Formula & Symmetry & Method & Remark & Result & experiment \\
\hline
SrAuGe & P63/mmc & r²SCAN & - & states at the Fermi level per eV per atom of its element (Sr 4d) 0.33; states at the Fermi level per eV per atom of its element (Au 5d) 0.15; states at the Fermi level per eV per atom of its element (Ge 4s) 0.027; states at the Fermi level per eV per atom of its element (Ge 4p) 0.88 & - \\
Ca₂Ir₃MnSi₄ & P-4m2 & r²SCAN & - & theoretical band gap with spin-orbit coupling 0.00 eV & - \\
Ge₂IrMg₄Ru & P-6m2 & r²SCAN & - & interband ε2 (0.5 eV) 14; interband ε2 (0.75 eV) 13; interband ε2 (1 eV) 11; interband ε2 (1.25 eV) 21; interband ε2 (1.5 eV) 15; interband ε2 (2 eV) 13 & - \\
Au₂Pd₃Zr & Cmmm & r²SCAN & - & resistivity times mean free path along worst axis 36.2 ×10⁻¹⁶ Ω m² & - \\
Cu₂O₅S & Pnnm & r²SCAN shifted to the HSE06 gap & - & refractive index at 589 nm (along a) 2.21; refractive index at 589 nm (along b) 1.79; refractive index at 589 nm (along c) 1.92 & Cu2O5S (dolerophanite): refractive index 1.82 (at 589 nm, single value listed) \\
NiRhCuGe & F-43m & r²SCAN & - & nearest neighbours (Ni–Cu) 2.52 Å; nearest neighbours (Ni–Ge) 2.52 Å; nearest neighbours (Rh–Cu) 2.52 Å & - \\
Ca₂Ni₁₅Zn₂ & R-3m & r²SCAN & metallic, and in good metals electrons carry most of the heat & bulk over shear modulus 2.07; longitudinal sound speed 5.65 km/s; transverse sound speed 3.06 km/s; mean sound speed 3.42 km/s; Debye temperature 438 K; minimum lattice thermal conductivity 1.2 W/(m K) & - \\
CaNi₂Sb & R-3m & r²SCAN & - & quadrupole coupling size (Ni) 11.1 MHz; highest NQR line (Ni) 5.57 MHz; field gradient Vzz (Sb) 13.0 ×10²¹ V/m²; field gradient's asymmetry (Sb) 0.00; quadrupole coupling size (Sb) 171 MHz; highest NQR line (Sb) 51.3 MHz & - \\
O₆SSr₃ & Cmc2₁ & r²SCAN & - & electron effective mass 0.51 electron masses & - \\
CrO₉Sr₃Ti₂ & C2/m & r²SCAN+U & - & elastic constant (C11) 345 GPa; elastic constant (C12) 107 GPa; elastic constant (C13) 105 GPa; elastic constant (C22) 355 GPa; elastic constant (C23) 106 GPa; elastic constant (C33) 352 GPa & - \\
GeO₃Sr & P2₁/c & r²SCAN & - & shear modulus 26.6 GPa; Young's modulus 68.2 GPa; Poisson ratio 0.28; density 4.40 g/cm³; hydrostatic bulk modulus 44.0 GPa; universal anisotropy index 2.9 & GeO3Sr (Pm-3m): bulk modulus 203 GPa (powder, synchrotron X-ray diffraction at 22-55 GPa); GeO3Sr (triclinic, P-1): density 4.47 g/cm³ (direct density measurement) \\
La2Pt2Cu & Immm & r²SCAN & - & formation energy -0.92 eV per atom & - \\